DFT (PBE) gives BaAlSiH (P3m1) ((0001) in-plane biaxial strain of -2.4%, no out-of-plane cell relaxation) a lowest optical-branch frequency at the BZ center (negative for an imaginary mode) of 142.4 cm^-1. DFT (PBE) predicts that Mg2Zn5STe6 (R3m) has a m$_{e}$* of 0.16 m_0. MACE-MPA-0 (machine-learned potential) predicts that Cu2CoSn (Fm-3m) has an atomic volume of 14.0 Å³ per atom. DFT (PBEsol) predicts that ordered Mg$_{0.25}$Zn$_{0.75}$S (P3m1) (under uniaxial strain of -2.4% in the [0001] direction) has an E$_{strain}$ of 3.979 meV/atom and a uniaxial stress (+ tensile, − compressive) of -2.543 GPa. PBEsol+D3(BJ) gives BiSbSe$_{2}$Te (R3m) a computed lowest direct band-gap energy E$_{dir}$ of 0.209 eV. As measured, BiSbSe2Te (alloy, R-3m) has a band gap of 0.16 eV (300 K, onset of infrared transmittance). PBE+D2 gives zirconium disulphide (ZrS$_{2}$) (P6$_{3}$/mmc) (remark: doubtful) a density of states within about 0.2 eV of the Fermi energy of 0.170 states/eV per atom. HSE06@PBE predicts that Pb2SiSe4 (P21/c) (+0.75% biaxial strain in the (001) plane) has a computed VBM–CBM gap of 2.11 eV. LAK predicts that lead zirconate titanate 50/50 (Pb$_{2}$ZrTiO$_{6}$) (P4/mmm) (at p = 7.5 GPa) (remark: doubtful) has a m$_{e}$* of 0.84 m_0. PBE0@PBE gives an isolated sheet of Pb$_{3}$SO$_{6}$ a computed VBM–CBM gap of 4.44 eV. DFT (PBE) gives beta-trisilicon tetranitride (P6$_{3}$/m) (initial space group P63/m) an atomic volume of 10.7 Å³ per atom. In experiments on it, the volume is 10.39 Å³/atom (150 K, diffraction). DFT (PBEsol) predicts that C14 TaMn$_{2}$ (+0.8% (0001) biaxial strain) has a perpendicular strain ε$_{⊥}$ along the (0001) normal of -0.725 %. PBE+D3(BJ) gives NbWSe3Te (P3m1) (+3% biaxial strain in the (0001) plane) an atomic volume of 22.5 Å³ per atom.